Simulation summary

Fe substituting for Al in Rh2NiAl (space group P4/mmm) (1 in 8) was studied in DFT (PBEsol), where its substitutional energy equals 2.39 eV.
Within PET-MAD-S 1.6 (machine-learned potential), CuAu5Sn4 (space group I4, no. 79) is found to have a shear modulus (VRH average) of 11.16 GPa, a Young's modulus (Voigt–Reuss–Hill average) of 32.02 GPa, an elastic constant C11 of 95.19 GPa, an elastic constant C12 of 77.11 GPa, an elastic constant C13 of 73.53 GPa and an elastic constant C33 of 102.0 GPa.
Within hybrid DFT (HSE06), a neutral Sb antisite on the In site (site 1 of 4) in ordered In0.8Ga0.2P0.2Sb0.8 (space group Cm, no. 8) (30-site supercell) is found to have a calculated largest spacing between adjacent energy levels near the Fermi level of 0.680 eV and a calculated energy of the lowest unoccupied state relative to the highest occupied state of 0.680 eV.
A neutral In-on-Cu antisite (site 3 of 3) in MgCu9In2 (space group C2/m) (36-atom cell) was studied in BEEF-vdW, where its mean density of states in a window of roughly ±0.4 eV centred on E_F equals 0.359 states/eV per atom.
Within r2SCAN+SOC, Mg4La5Al (space group P4/mmm, no. 123) is found to have a mean density of states in a window of roughly ±0.2 eV centred on E_F of 0.996 states/eV per atom.
Within hybrid DFT (HSE06), UAsS (space group P4/nmm) is found to have a net magnetic moment μ of 0.89 μB/atom. Experiment gives UAsS (P4/nmm) a saturation moment per atom of 0.39 μB (4.2 K, spontaneous moment from easy-axis magnetisation).
Pt2AuCu (space group P6_3/mmc, no. 194) was studied in hybrid DFT (HSE06) (remark: doubtful: it includes the strain energy of another functional's geometry), where its heat of formation equals -0.11 eV per atom.
A neutral Sb vacancy (site 1 of 2) in Al4PAsSb2 (space group R3m) (32-atom cell) was studied in DFT (PBEsol) (remark: doubtful: the moment doesn't fit the electron count, so bands are partly filled on this k-mesh), where its calculated energy of the lowest unoccupied state relative to the highest occupied state equals 0.000 eV.
an Al2BAs3(100) slab (space group I-4m2, no. 119) (9.4-Å-thick slab) was studied in SCAN+rVV10 (remark: doubtful: it includes the strain energy of another functional's geometry), where its γ_surf equals 0.93 J m-2.
Within DFT (r2SCAN), the (11-20) surface of Ge4S2SeTe (space group R3m) (9.8 Å film) is found to have an E_vac − E_CBM of 4.05 eV.
Hf2FeCo3Ni3 (space group P1, no. 1) was studied in MACE-MPA-0 (machine-learned potential), where its cell volume per atom equals 13.0 Å^3/atom.
a SrPtPdO6(11-20) slab (space group P312, no. 149) (5.2-Å-thick slab) was studied in DFT (PBEsol), where its calculated electronic band gap equals 0.33 eV.